Computed values

According to HSE06@PBE, Cs2Cd2Sb2SeS5 [Cm, no. 8] has a calculated band gap of 1.8 eV.

According to PBEsol, the zirconium titanium nitride ZrTi2N3 [I4/mmm, no. 139] (+1% biaxial strain in the (001) plane) has a calculated band gap of 0.0 eV.

According to RPBE, L10 NiFe has a calculated band gap of 0.0 eV.

According to B3LYP, low-cristobalite GaPO4 (-1.6% uniaxial strain along [010]) has a calculated band gap of 6.8 eV. In experiments on unstrained GaPO4 (P3121), the band gap is 7.1 eV.

According to HSE06@PBE, the indium gallium aluminum nitride InGaAl2N4 [P-42m, no. 111] has a calculated band gap of 3.1 eV.

According to HSE06@PBE, CdZn3Se2Te2 [Pm] has a calculated band gap of 1.4 eV.

At the PBE level, Hf3Si3N8 [P-6, no. 174] shows a calculated band gap of 2.4 eV.

According to TASK, GaAlAsP [Pmm2, no. 25] (at 1.5 GPa) has a calculated band gap of 2.1 eV.

At the HSE06@PBE level, the silver tantalum niobium oxide Ag2TaNbO6 [R3, no. 146] (-1% biaxial strain in the (0001) plane) shows a calculated band gap of 3.9 eV.

According to PBEsol, NaYbS2 [R-3m] (-2% uniaxial strain along [0001]) (remark: 4f levels left out) has a calculated band gap of 2.2 eV. Experiment gives unstrained NaYbS2 (R-3m) a band gap of 2.7 eV (optical absorption).

According to PBEsol, TaWZr2Si4 [Pmmm] (at 2.5 GPa) has a calculated band gap of 0.0 eV.

According to LDA, rock-salt LiCl [Fm-3m, no. 225] (+2% biaxial strain in the (001) plane) has a calculated band gap of 6.0 eV. Experiment gives unstrained LiCl (Fm-3m) a band gap of 9.4 eV.